Calculated properties

With r²SCAN, we obtain for Mg<sub>4</sub>Si<sub>3</sub>GeP<sub>2</sub>As<sub>6</sub> [P1, #1] a hole mass (harmonic mean over directions) of 0.284 m_e and an energy of mixing from Mg2Si2PAs3 and Mg2Ge2PAs3 in the C2 structure of 0.402 meV/atom.

Calculations on Sr<sub>3</sub>AsSb [Pmmn, #59] with HSE yield a hole mass (harmonic mean over directions) of 0.976 m_e.

With HSEsol, we obtain for the (101) facet of Zr<sub>2</sub>Co<sub>2</sub>Sn [P4/mbm, #127] (film 11.9 angstroms in thickness) (remark: doubtful: it includes the strain energy of another functional's geometry) a surface energy of 2.10 J/m2.

With optPBE-vdW, we obtain for a neutral native O interstitial (O<sub>i</sub>) in Sr<sub>4</sub>RuFe<sub>3</sub>O<sub>12</sub> [P4/mmm, #123] (calculated in a cell of 40 atoms) (remark: doubtful: the cells may be in different spin or electronic states, so their differences needn't come from the stated change) a density of states within about 0.4 eV of the Fermi level of 0.358 states/eV per atom, a spin polarisation near the Fermi level of -12.78 % and a net spin moment of the cell of 18.83 μB.

Calculations on the (100) facet of MnAu<sub>6</sub>Ag<sub>2</sub> [C2/m, #12] (film 8.6 angstroms in thickness) with DFT-LDA yield a net magnetic moment of 0.49 μB/atom.

Calculations on Ag<sub>2</sub>FeSnSe<sub>4</sub> [Pmn2<sub>1</sub>, #31] with LC-ωPBE yield a theoretical widest gap near the Fermi level of 5.946 eV, a theoretical gap between filled and empty levels of 5.946 eV and a largest spin moment on one atom of 3.568 μB.

With MN15, we obtain for a Bi-for-Te substitution (Bi<sub>Te</sub>) in WMoSe<sub>3</sub>Te [P-3m1, #164] (1/8 substitution) (remark: doubtful: a hybrid seldom loses a moment, so this one has probably kept a false state from its start) a theoretical widest gap near the Fermi level of 0.812 eV, a theoretical gap between filled and empty levels of 0.000 eV, a net spin moment of the cell of 0.000 μB and a largest spin moment on one atom of 0.001 μB.

With HISS, we obtain for the (11-20) facet of Ni<sub>2</sub>CuAl<sub>4</sub> [R-3m, #166] (film 10.1 angstroms in thickness) a theoretical band gap of 0.00 eV.

Calculations on the (100) facet of CoAu<sub>3</sub>Cu<sub>2</sub>Sn<sub>6</sub> [C2/m, #12] (film 19.4 angstroms in thickness) with HISS yield a density of states within about 0.2 eV of the Fermi level of 0.337 states/eV per atom.

Calculations on Ti substituting for Ta in TaMn2Ga [Fm-3m] (1 in 8) with SCAN+rVV10 (remark: doubtful: it includes the strain energy of another functional's geometry) yield a substitution energy of -0.60 eV.

With evGW0@r2SCAN, we obtain for 2H-barium nickelate [P6₃/mmc, no. 194] a theoretical widest gap near the Fermi level of 3.391 eV and a theoretical gap between filled and empty levels of 3.391 eV.

Calculations on As2Se3 [P-3m1] with rVV10 yield a volume of 24.6 Å³/atom. As measured, As2Se3 (P21/c) has a volume of 25.62 Å³/atom (diffraction).